Within PET-OMat-S (machine-learned potential), AlPd6Te (P4/mmm) (fixed ScPd6Te cell) is found to have a Hill shear modulus of 24.52 GPa, a polycrystalline Young's modulus (Hill) of 69.00 GPa, an elastic stiffness coefficient c11 of 142.3 GPa, an elastic stiffness coefficient c12 of 116.3 GPa, an elastic stiffness coefficient c13 of 110.2 GPa and an elastic stiffness coefficient c33 of 153.2 GPa. Within vdW-DF-C09, MgTiZnGa (Pmmm) is found to have a volume per atom of 15.8 A^3/atom. As measured, N2 (Pa-3) has an optical gap of 8.5 eV (film, 6 K, VUV absorption). elemental nitrogen (N) (R-3c) (sheared by +3.6% between the [1-100] and [11-20] axes) was studied in MGGAC, where its theoretical smallest valence-to-conduction band gap at the same k-point equals 8.241 eV. cation-ordered orthorhombic zinc titanium nitride was studied in DFT (PBEsol), where its formation energy equals -0.97 eV per atom. Within hybrid DFT (HSE06), Cd3S2Te (Cm) (ordered variant in Cm) is found to have a cell length a of 7.471 Å, a lattice constant b of 12.98 Å, a lattice constant c of 4.321 Å, a volumetric mass density of 5.141 g/cm3 and a nearest-neighbor distance averaged over all atoms of 2.597 Å. Co2AgCu2 (I4mm) was studied in EAM (force field), where its volume per atom equals 12.9 A^3/atom. AlPSnS (P3m1) was studied in HSE06+D3, where its theoretical bandgap equals 1.65 eV. FePb4 (P4/mcc) was studied in hybrid DFT (HSE06), where its magnetization M equals 0.55 Bohr magnetons per atom. carbon bisulfide (CS2) (Cmce) was studied in HSE06+D3, where its lowest zone-center optical phonon frequency (negative if imaginary) equals 26.71 1/cm. Within DFT (PBEsol), Ba2InO4 (I4/mmm) is found to have a volume per atom of 16.6 A^3/atom. Within DFT-LDA, CaSnN2 (P4/nmm) is found to have an E_onset (α = 10 μm⁻¹) of 2.306 eV, a reflectance at 589 nm of 25.73 %, a n(589 nm) of 3.022, a k (589 nm) of 0.317, a n(193 nm) of 2.298 and a k (193 nm) of 1.574. Within DFT (PBEsol), Li3MgPt4Zn4 (Cm) is found to have a formation energy of -0.54 eV per atom.